Crystal & Space group & Method & Volume [Å³ per atom] & expt. \\
\hline
Na₄Ti₁₁O₂₄ & C2/m, no. 12 & DFT-r2SCAN & 12.1 & - \\
LiLuF₄ & I4₁/amd, no. 141 & DFT-r2SCAN & 12.6 & - \\
Na₄Mg₂Bi₂Sb₃ & P4/nmm, no. 129 & DFT-r2SCAN & 28.2 & - \\
Sr₂LaGa₂N₃ & I4/mmm, no. 139 & DFT-r2SCAN & 18.5 & - \\
Zn₃Ga₂Al & P6₃/mmc, no. 194 & DFT-r2SCAN & 15.6 & - \\
InGaS3 & Cmc21 & r2SCAN+rVV10 & 22.3 & - \\
LuBi2ReO8 & P1 & DFT-r2SCAN & 17.1 & - \\
IrZn & Pm-3m & DFT-r2SCAN & 13.5 & - \\
ScPtZnGa & F4̄3m, no. 216 & DFT-r2SCAN & 15.9 & - \\
Li₄AgH₃ & R3̄m, no. 166 & vdW-DF3-opt2 & 10.1 & - \\
NaPbBi & P6̄m2, no. 187 & DFT (LDA) & 29.0 & - \\
Cu₂HgI₄ & P4̄2m, no. 111 & DFT-r2SCAN & 33.6 & volume = 32.40 Å³/atom (diffraction) \\